formula; symmetry; case; functional; remark; result; measured
TiAgIr2; P4/mmm; -; PBEsol; -; volume 14.6 Å³/atom; -
HfCs₂I₆; #225; (110) biaxial strain, ε = +2%; PET-OMAD-S (machine-learned potential); without LO-TO splitting; top optical phonon 151 cm-1; -
GeSi₃C₃Sn; #156; -; rev-vdW-DF2; -; density of states within about 0.2 eV of the Fermi level 0.240 states/eV per atom; -
rock-salt AgBr; #225; rock-salt (B1) input geometry; r2SCAN; -; "shear modulus (Hill average) 10.11 GPa; Young's modulus (Hill average) 28.24 GPa; elastic constant C11 66.31 GPa; elastic constant C12 35.02 GPa; elastic constant C44 7.50 GPa; Poisson's ratio (Hill average) 0.396"; shear modulus 8.8 GPa, Young's modulus 25.3 GPa, C11 56.3 GPa (bromyrite, single crystal, 299 K), C12 33 GPa (rock-salt, single crystal, 300 K), C44 7.2 GPa (single crystal, 293 K, ultrasonic), Poisson's ratio 0.397 (NaCl type, polycrystal, Voigt average from single-crystal elastic constants)
Ti₂W₂Si₃Ge; #25; ε_biax = +2% in the (010) plane, all other strains zero; SCAN; -; density of states within about 0.2 eV of the Fermi level 0.392 states/eV per atom; -
NbTaHf₂C₄; #12; -; r2SCAN; -; "lattice constant a 10.69 Å; lattice constant b 3.210 Å; lattice constant c 5.565 Å; density 11.99 g/cm³; mean distance to the nearest neighbour 2.257 Å; β of the conventional cell 100.0 °"; -
cubic Mn3Ga; Fm-3m; +1.5% uniaxial strain along [110]; PBEsol; -; "density of states within about 0.2 eV of the Fermi level 0.969 states/eV per atom; mean Fermi velocity 1.596 10⁵ m/s; largest spin moment on one atom 2.508 μB; energy relative to the unstrained cell -0.817 meV/atom; uniaxial stress, positive in tension 0.738 GPa"; unstrained Mn3Ga (I4/mmm): ordered moment 3 μB (powder, for Mn, neutron diffraction)
PtZrS₄; #10; [010] axis strained uniaxially by +1.5%; PBE+D3(BJ); -; volume 19.7 Å³/atom; -
BiTiBaNaO₆; #216; [001] axis strained uniaxially by -1%; PBEsol; -; "energy relative to the unstrained cell 1.227 meV/atom; uniaxial stress, positive in tension -2.772 GPa"; -
NbRbO₃; #6; fixed KNbO₃ cell; GW (G0W0 from PBE); -; computed smallest direct gap 3.826 eV; -
Ga₂In₂P₃Sb; #35; Imm2 ordered phase; PBEsol; -; "density 4.910 g/cm³; mean distance to the nearest neighbour 2.466 Å; lattice constant a 8.175 Å; lattice constant b 8.248 Å; lattice constant c 5.857 Å"; -
LuCo4B; P6/mmm; no spin; r²SCAN+rVV10; -; computed band gap 0.00 eV; -
CuPtCo; #156; -; PBE; not the ground state; volume 13.2 Å³/atom; -
PbSiGeC; #160; -; PW91; -; energy of formation 0.57 eV/atom; -
ordered InP₀.₅As₀.₅; #115; at p = 2 GPa; LDA; -; computed smallest direct gap 0.251 eV; -
ZrPbS; P4/nmm; at 0.5 GPa; PBE; doubtful; density of states at the Fermi level 0.379 states/eV per atom; -